DFT results

Within HSE06+D3(BJ), Sb2S2Se (R-3m, No. 166) is found to have a theoretical smallest valence-to-conduction band gap at the same k-point of 0.698 eV and a direction-averaged hole mass m_h (harmonic mean) of 0.386 m0. Experiment gives Sb2S2Se (alloy, Pnma) a band gap of 1.42 eV (film, optical transmission).
Y2CI2 (P-3m1, No. 164) was studied in r2SCAN+D3(BJ), where its theoretical smallest valence-to-conduction band gap at the same k-point equals 1.184 eV.
Within r2SCAN, CuPS3 (P42/mnm) is found to have a theoretical smallest valence-to-conduction band gap at the same k-point of 1.533 eV. In the lab, it shows a band gap of 2.2 eV (298 K, UV-vis diffuse reflectance).
Within vdW-DF3-opt1, Ca4Mg2As2BiSb (Cm, No. 8) is found to have a theoretical smallest valence-to-conduction band gap at the same k-point of 1.016 eV.
ordered GeSe0.5Te0.5 (Pmn21, No. 31) was studied in GW (G0W0@HSE06), where its theoretical smallest valence-to-conduction band gap at the same k-point equals 1.049 eV.
CaAl2S4 (I422, No. 97) was studied in evGW0@r2SCAN, where its theoretical smallest valence-to-conduction band gap at the same k-point equals 5.561 eV. Experiment gives CaAl2S4 (Fddd) a band gap of 4.83 eV (single crystal, 13 K, optical absorption).
Within LDA, C5H9Br4Hg2NO2 (P1, No. 1) (on the lattice of C5H9Cl4Hg2NO2) is found to have a theoretical smallest valence-to-conduction band gap at the same k-point of 2.672 eV.
Within CAM-B3LYP, ZnInPS (R3m, No. 160) is found to have a theoretical smallest valence-to-conduction band gap at the same k-point of 4.391 eV.
Within vdW-DF2, C10H10Br2CdN6O2 (P-1, No. 2) is found to have a theoretical smallest valence-to-conduction band gap at the same k-point of 1.975 eV.
CdZn6Se7 (R3m, No. 160) (+1.5% biaxial strain in the (0001) plane, other dimensions held) was studied in HSE06, where its theoretical smallest valence-to-conduction band gap at the same k-point equals 1.858 eV, its direction-averaged hole mass m_h (harmonic mean) equals 0.441 m0, its E_strain equals 4.582 meV per atom and its mean in-plane stress σ_∥ (positive = tensile) equals 1.980 GPa.
Rb4TeSSe4 (Cm) (+2.4% biaxial strain in the (100) plane) was studied in DD-RSH-CAM, where its theoretical smallest valence-to-conduction band gap at the same k-point equals 2.358 eV.
Ga6BAs7 (R3m, No. 160) was studied in PBEsol+D3(BJ) (remark: doubtful: the gap is so narrow that the bands may be crossed or inverted), where its theoretical smallest valence-to-conduction band gap at the same k-point equals 0.105 eV.